Computed values

ferroelectric LiTaO3 (R3c), -1.2% biaxial strain in the (0001) plane; PET-OMat-S (machine-learned potential); V/N: 11 Å³ per atom [measured: unstrained LiTaO3 (R3c): volume = 10.56 Å³/atom (diffraction)]
V4AlC3 (P63/mmc), on the lattice of V4InC3; TPSS; calculated bandgap energy: 0.0 eV
trigonal copper aluminum gallium sulfide Cu2AlGaS4 (P-3m1, No. 164); r2SCAN; V/N: 19 Å³ per atom
hexagonal cesium silver sulfide Cs3AgS (P63/mmc, No. 194); PBEsol (remark: without LO-TO splitting); top zone-centre optical mode: 220 cm^-1
trigonal indium gallium aluminum nitride InGaAl2N4 (P3m1, No. 156), biaxial ε∥ = +1%, (0001) plane; r2SCAN; calculated minimum direct band gap: 1.580 eV
rhombohedral Al2NiAg intermetallic (R3m, No. 160); EAM (force field) (remark: doubtful: it relaxed to a cell whose proportions differ from the given one's by over 8%); bulk modulus B0: 107 GPa
orthorhombic WO3 (tungstic oxide) (Cmcm, No. 63), under uniaxial strain of -3% in the [100] direction; HSE06@PBE; calculated minimum direct band gap: 3.086 eV [measured: unstrained WO3 (P21/c): smallest direct gap = 3.5 eV (direct optical gap, photoelectrochemical)]
rhombohedral ordered NiGe0.25Si0.75 (R3, No. 146), biaxial ε∥ = +1.5%, (0001) plane; PBEsol; out-of-plane strain ε⊥ for the (0001) orientation: -1.613 %
orthorhombic tantalum tungsten nitride TaWN2 (Pmm2, No. 25), biaxial ε∥ = +3%, (100) plane; PBE; calculated bandgap energy: 0.0 eV
cubic tripotassium antimonide; PBE+D3; lowest zone-center optical phonon frequency (negative if imaginary): 62.44 cm^-1
In3Sb (Pmm2); PBE; V/N: 28 Å³ per atom
orthorhombic SnGeSSe (Pmc21, No. 26); rev-vdW-DF2; unit-cell parameter a: 3.914 Å; lattice parameter b: 4.494 Å; lattice parameter c: 10.99 Å; volumetric mass density: 5.195 g/cm^3; mean nearest-neighbor separation: 2.574 Å; minimum distance from Ge to its nearest neighbors: 2.508 Å
tetragonal titanium cobalt boride Ti3Co5B2 (P4/mbm, No. 127); PBE; unit-cell parameter a: 8.441 Å; lattice parameter c: 3.046 Å [measured: a = 8.489, c = 3.038 Å (diffraction)]
Ag3PO4 (C2/c); PBE; harmonic average of the effective mass of holes over crystal directions: 1.607 m0
tetragonal monostrontium ruthenate (I4/mcm, No. 140), biaxial ε∥ = -2.4%, (001) plane; PBE; out-of-plane strain ε⊥ for the (001) orientation: 2.241 %
SbSBr (Pnma), +2% biaxial strain in the (010) plane, other dimensions held; PET-OMAD-S+D3(BJ) (machine-learned potential); strain energy: 3.835 meV per atom; mean in-plane stress σ∥ (positive = tensile): 1.181 GPa
wurtzite gallium monophosphide; HSE03; calculated minimum direct band gap: 1.910 eV [measured: GaP (wurtzite, P63mc): band gap = 2.13 eV (nanostructure, 4 K)]
trigonal lead tin selenide PbSn2Se3 (P-3m1, No. 164); PBEsol; lowest zone-center optical phonon frequency (negative if imaginary): 42.10 cm^-1
orthorhombic Ta2NbWMo2 intermetallic (Cmm2, No. 35), biaxial ε∥ = -0.5%, (100) plane; SevenNet-l3i5 (machine-learned potential); strain energy: 0.609 meV per atom; mean in-plane stress σ∥ (positive = tensile): -1.158 GPa
HfZrTi2O8 (C222); PBEsol; electron effective mass m*: 0.74 m0
rhombohedral tantalum vanadium nitride TaV3N4 (R-3m, No. 166); PBE; near-Fermi-level density of states (DOS, window half-width ≈ 0.2 eV): 0.775 states/eV per atom
LaScSi2O7 (C2), at 12 GPa; PBE; harmonic average of the effective mass of holes over crystal directions: 1.439 m0
monoclinic indium gallium aluminum arsenide InGaAlAs3 (Cm, No. 8); MACE-MPA-0 (machine-learned potential); Hill shear modulus: 27.86 GPa; Young's modulus E in the Hill approximation: 72.61 GPa
monoclinic ordered GeSe0.25Te0.75 (C2/m, No. 12); r2SCAN (remark: doubtful: the gap is so narrow that the bands may be inverted); electron effective mass m*: 0.04 m0
La2Ru3Fe3Si4 (P2/m), -1% uniaxial strain along [010]; PBEsol; V/N: 15 Å³ per atom
Na4Li2NiO4 (P21/m); r2SCAN; net spin moment: 0.2 μB per atom
tetragonal ordered GaP0.75As0.25 (P-4m2, No. 115), biaxial ε∥ = -1.6%, (001) plane; LDA; unit-cell parameter a: 3.795 Å; lattice parameter c: 11.04 Å; volumetric mass density: 4.669 g/cm^3; mean nearest-neighbor separation: 2.338 Å; minimum distance from Ga to its nearest neighbors: 2.330 Å; longest Ga bond length in the first coordination shell: 2.391 Å
In3GaTe4 (P3m1); r2SCAN+D3(BJ); V/N: 34 Å³ per atom
polydymite (trinickel tetrasulfide); PBE; ΔEf: -0.4 eV atom⁻¹ [measured: formation enthalpy = -301.2 kJ/mol (298 K)]
1T-HfSe2 (P-3m1), -1.6% uniaxial strain along [11-20]; PET-MAD-S 1.6+D3(BJ) (machine-learned potential) (remark: without LO-TO splitting); top zone-centre optical mode: 235 cm^-1
BaS (P63/mmc), started as wurtzite; HSE06; calculated bandgap energy: 3.4 eV [measured: BaS (NaCl type, Fm-3m): band gap = 3.81 eV (single crystal, 2 K, indirect, X conduction band to Gamma valence band)]
WMo3 (Cmmm); PBEsol; ΔEf: 0.0 eV atom⁻¹